Compound  Symmetry  System  Theory  Remark  Result  measured
RhPd5  No. 123  (101) slab, t_film = 8.0 Å  SevenNet-l3i5 (machine-learned potential)  -  surface energy 1.22 J/m²  -
BaNi3Ga2  No. 2  -  SOGGA  -  density of states within about 0.4 eV of the Fermi level 0.710 states/eV per atom  -
TiSn2S2Se4  No. 12  isolated sheet, layer count 2  rVV10  -  work function 5.96 eV  -
LiCoPO4 (lithium cobalt phosphate)  No. 15  -  DFT (PBEsol)  -  largest spin moment on one atom 2.546 μB  LiCoPO4 (olivine, Pnma): ordered moment = 3.35 μB (for Co)
FeCo6Ni5  No. 71  (001) slab, t_film = 5.2 Å  DFT (PBEsol)  -  density of states within about 0.2 eV of the Fermi level 1.508 states/eV per atom; spin polarisation near the Fermi level -81.10 %; largest spin moment on one atom 2.493 μB  -
PtNi2Cu5  Pbam  Ag substituting for Pt, 1 in 4  MS-PBEl  -  density of states within about 0.4 eV of the Fermi level 0.772 states/eV per atom  -
Ta2NbAl9  No. 139  lead atom occupying an aluminum lattice site (site 4 of 4), substituted fraction x = 1/36  DFT (r2SCAN)  -  substitution energy 2.54 eV  -
ZrRhAs  No. 189  -  DFT (PBEsol)  without LO-TO splitting  top optical phonon 260 cm⁻¹  -
TiS  I41md  Bi substituting for Ti, 1 in 18  DFT (r2SCAN)  doubtful: the moment doesn't fit the electron count, so bands are partly filled on this k-mesh  net spin moment of the cell 0.885 μB; largest spin moment on one atom 0.225 μB  -
Sm-type lithium  -  (0001) slab, t_film = 14.9 Å  r2SCAN+D4  -  work function 3.31 eV  Li (Im-3m): work function = 2.93 eV (polycrystal, field emission)
Sr3Cd2P4  No. 12  (010) slab, t_film = 4.3 Å  DFT (LDA)  -  ionization potential 2.87 eV  -
BaNiSi  Cmce  (001) surface, 7.5 Å film  r2SCAN+rVV10  -  surface energy 1.33 J/m²  -
ScPd2Sn  -  (10-10) film, about 12 Å thick (on the ordered crystal's own axes), with Ag for the outermost Pd  DFT (r2SCAN)  -  work function 3.77 eV  -
Sc5Bi  No. 65  (010) slab, t_film = 13.9 Å  DFT (r2SCAN)  -  surface energy 1.50 J/m²  -
In2Al2N3Sb  Pm  C substituting for N (site 3 of 6), 1 in 12  DFT (r2SCAN)  -  density of states within about 0.4 eV of the Fermi level 0.082 states/eV per atom  -
Hf2Ta3VC6  No. 12  neutral carbon-site vacancy (next to 3 Hf and 3 Ta), pure-element reservoirs, 36-atom supercell  DFT (r2SCAN)  -  defect formation energy 1.06 eV  -